Simulation summary

| formula | symmetry | case | experiment | theory | remark | result |
|---|---|---|---|---|---|---|
| CaW2B6 | No. 71 | C substituting for B (C_B) (8-fold site), 1 out of 18 | - | r²SCAN | - | a 3.084 Å; lattice parameter b 7.121 Å; unit-cell edge length c 8.454 Å; ⟨dNN⟩ (dopant site, 2-fold coordination) 1.595 Å; ΔV_atom/V_atom -0.753 % |
| VF3 | Pm-3m | - | - | r²SCAN | - | DOS within ~0.4 eV of EF 0.608 states/eV per atom; spin polarization near EF 100 %; highest spin magnetic moment among all atomic sites 1.660 μ_B |
| Ba2PtCuSb2 | No. 187 | neutral missing Cu atom (v_Cu), 24-atom supercell, referenced to the pure elements | - | PET-MAD-S 1.6 (machine-learned potential) | - | formation energy E_f 0.58 eV |
| (10-10)-oriented Ta2Co3Sn surface | No. 194 | 4.3 Å slab | - | PBEsol | - | work function 4.20 eV |
| Ti2NbAl9 | No. 71 | neutral missing Ti atom (v_Ti), 36-atom supercell, referenced to the pure elements | - | PET-OMAD-S (machine-learned potential) | - | formation energy E_f 2.42 eV |
| CoPt3 | P4/mmm | - | CoPt3 (Pm-3m): volume 14.06 Å³/atom (diffraction) | r²SCAN | - | mean atomic volume 14.4 Å³/atom |
| Be2Mg5ZnS8 | C2 | - | - | PBEsol | doubtful: it relaxed to a cell whose proportions differ from the given one's by over 8% | harmonic average of the effective mass of holes over crystal directions 0.585 mₑ; mixing energy relative to BeZn3S4 and BeMg3S4 in the I-42m structure 2.227 meV/atom |
| SrMg4Ge3 | No. 123 | - | - | revTPSS | - | DOS within ~0.4 eV of EF 0.195 states/eV per atom |